[SOGGA11] D0a MoNi₃, -2.4% biaxial strain in the (010) plane: density of states within about 0.2 eV of the Fermi level = 0.988 states/eV per atom
[PBEsol] rhombohedral Ca1 Ge1 La2 O6 [No. 148]: elastic Debye temperature = 407.7 K
[MACE-MPA-0 (machine-learned potential)] LuBiSi2O7 [C2]: lowest optical phonon at the zone centre (negative if imaginary) = 66.66 cm⁻¹
[r²SCAN] CaY3Ga8 [R3m]: density = 6.116 g/cm³, mean distance to the nearest neighbour = 2.888 Å, lattice constant a = 5.507 Å, lattice constant c = 26.81 Å, mean distance from the Ga site to its 6 nearest neighbours = 2.748 Å
[WC] tetragonal N2 Pb1 Si1 [No. 122]: calculated smallest direct gap = 0.914 eV
[r²SCAN] trigonal Ag3 Co1 Sn4 [No. 164]: formation energy = 0.12 eV per atom
[revTPSS] monoclinic Be1 Mg1 Pb4 S6 [No. 8]: calculated band gap = 1.78 eV
[LDA] rhombohedral O4 Sb2 Sr1 [No. 166]: volume = 17.4 Å³ per atom
[r²SCAN] CoNi3 [P-6m2], +1.5% biaxial strain in the (0001) plane, other dimensions held: density of states within about 0.2 eV of the Fermi level = 1.201 states/eV per atom, mean Fermi velocity = 2.955 10⁵ m/s, spin polarisation near the Fermi level = -76.23 %, largest spin moment on one atom = 2.014 μB, mean in-plane stress, positive in tension = 7.578 GPa; vs lab value: unstrained CoNi3 (alloy, Fm-3m): ordered moment 1.9 μB (for Co, neutron diffuse scattering)
[LDA] C5FeO5 [C2/c], at 0.5 GPa (remark: doubtful): hole mass (harmonic mean over directions) = 6.831 m_e
[BEEF-vdW] orthorhombic Hf2 Ir6 Sc3 Zr1 [No. 65]: formation energy = -0.97 eV per atom
[PBEsol+D3] triclinic C₄H₁₆B₅NO₁₁ [No. 1], -1.5% biaxial strain in the (001) plane: calculated band gap = 5.75 eV